Calculated properties

## Bi2P2SeS3Te2, isolated sheet
revPBE results
calculated band gap: 0.42 eV

## ordered Zr0.5Hf0.5O2 [No. 59]
r²SCAN results
calculated band gap: 4.78 eV

## S2MoO9 [No. 123]
GGA-PBEsol results
calculated band gap: 0.00 eV

## WMoSe2Te2 [No. 156], uniaxial strain ε = +0.75% along [11-20]
HSE06 results
calculated band gap: 0.91 eV

## Ca2TiSnO6 [P4/mmm], on the lattice of Pb2TiSnO6
r2SCAN+rVV10 results
calculated band gap: 2.04 eV

## ordered AlSb0.75P0.25 [No. 215], uniaxial strain ε = +1% along [111]
HSE06@PBE results
calculated band gap: 1.40 eV

## GeSi2 [P3m1], -1.6% biaxial strain in the (11-20) plane
GW (G₀W₀@PBE) results
calculated band gap: 0.74 eV

## βII-Li3VO4
HSEsol results
calculated band gap: 5.56 eV
experiment: optical gap 3.87 eV (single crystal, UV-visible transmission edge)

## ordered In0.5Ga0.5N [No. 156]
PBE0 results
calculated band gap: 2.11 eV
experiment: In0.5Ga0.5N (alloy, wurtzite, P63mc): band gap 1.75 eV (film, 295 K, optical absorption)

## InGaAl2AsP2Sb [No. 6]
HSE06@PBE results
calculated band gap: 0.94 eV

## manganese cadmium telluride (MnCdTe2) [No. 160], FM state
PBEsol0 results
calculated band gap: 2.11 eV
experiment: MnCdTe2 (alloy, F-43m): band gap 2.2 eV (293 K, optical absorption edge)

## InSc3N4 [P4/mmm]
HSE06 results
calculated band gap: 1.38 eV